Simulation summary

SrCaF4 (space group P4/mmm, #123) by GW (G0W0 from PBE) -> computed VBM–CBM gap 10.03 eV
BiSbSeTe2 (space group P2/m), sheet, 1 layer by rev-vdW-DF2 -> computed VBM–CBM gap 0.70 eV
(010) GdYGe2 surface (space group Amm2, #38), d_slab = 4.3 Å by PBEsol+U -> computed VBM–CBM gap 0.00 eV
CdZnS2 (space group P3m1, #156) by GLLB-SC -> computed VBM–CBM gap 2.72 eV
bismuth triiodide (BiI3) (space group P-31m, #162), isolated sheet, 2-layer slab by hybrid DFT (HSE06) -> computed VBM–CBM gap 3.07 eV; vs expt.: BiI3 (6-layer polytype, R-3): band gap 2.8 eV (film, 1 layer, scanning tunnelling spectroscopy)
InGaSeTe (space group R3m, #160) by r2SCAN+D3(BJ) -> computed VBM–CBM gap 0.93 eV
dimolybdenum nitride (Mo2N) (space group R-3m, #166), (11-20) surface, d_slab = 7.3 Å by DFT-PBE -> computed VBM–CBM gap 0.00 eV; vs expt.: bulk Mo2N (phase not stated): band gap 0 eV (a metal, no gap)
In2Ga3P5 (space group Imm2), (100) surface, 4.0 Å film by WC -> computed VBM–CBM gap 1.89 eV; vs expt.: Ga0.6In0.4P (alloy, F-43m): band gap 1.85 eV (approximate, 30-35 nm film made by In ion implantation into GaP(111) and annealing)
anatase HfO2 (space group I41/amd) by DFT-PBE -> computed VBM–CBM gap 4.44 eV; vs expt.: HfO2 (amorphous): band gap 5.7 eV (electron energy loss spectroscopy)
In2Ga2PSbAs2 (space group C2) by DFT-PBE -> computed VBM–CBM gap 0.00 eV
SnSiGe2 (space group P-4m2) by DFT (r2SCAN) -> computed VBM–CBM gap 0.30 eV
Mg3CdCu8 (space group P-4m2, #115) by DFT (r2SCAN) -> computed VBM–CBM gap 0.00 eV
(010) Ti3MoCN surface (space group Imm2, #44), d_slab = 8.4 Å by PBE+rVV10L -> computed VBM–CBM gap 0.00 eV
Al (space group R-3m), (10-11) surface, 5.8 Å film by r2SCAN+D4 -> computed VBM–CBM gap 0.00 eV; vs expt.: bulk Al (phase not stated): band gap 0 eV (a metal, no gap)
Sb2Te3 (space group Pnma) by PBE0@PBE (remark: doubtful) -> computed VBM–CBM gap 1.26 eV; vs expt.: Sb2Te3 (phase not stated): band gap 0.3 eV (approximate value, p-type)
(100) BCT-zinc oxide surface, d_slab = 11.1 Å by DFT (LDA) -> computed VBM–CBM gap 1.03 eV; vs expt.: bulk ZnO (phase not stated): band gap 3.2 eV (near room temperature)
CaPb3I8 (space group P-3m1, #164) by DFT (LDA) -> computed VBM–CBM gap 2.46 eV
Pt2NiCuAl4 (space group Amm2) by DFT-PBEsol -> computed VBM–CBM gap 0.00 eV
lead (Pb), (0001) surface slab, thickness of about 15 Å, with substitution of the outermost Pb by Ge by DFT-PBEsol -> computed VBM–CBM gap 0.00 eV
cesium magnesium chloride (CsMgCl3) (space group P63/mmc, #194) by PBE0 -> computed VBM–CBM gap 7.55 eV; vs expt.: band gap 8.5 eV
(11-20) SrCd2Sb2 surface (space group P-3m1, #164), d_slab = 7.1 Å by DFT-PBEsol -> computed VBM–CBM gap 0.36 eV
(10-11) Ta2VN3 surface (space group P-62m, #189), d_slab = 7.2 Å by DFT (r2SCAN) -> computed VBM–CBM gap 0.00 eV
orthorhombic barium chloride (space group Pnma, #62) by HSE06@PBE -> computed VBM–CBM gap 6.32 eV
silver selenide (Ag2Se) (space group Cmcm, #63), (010) surface, d_slab = 15.5 Å by HSE06@PBE -> computed VBM–CBM gap 1.62 eV; vs expt.: bulk Ag2Se (P212121): band gap 0.2 eV (polycrystal)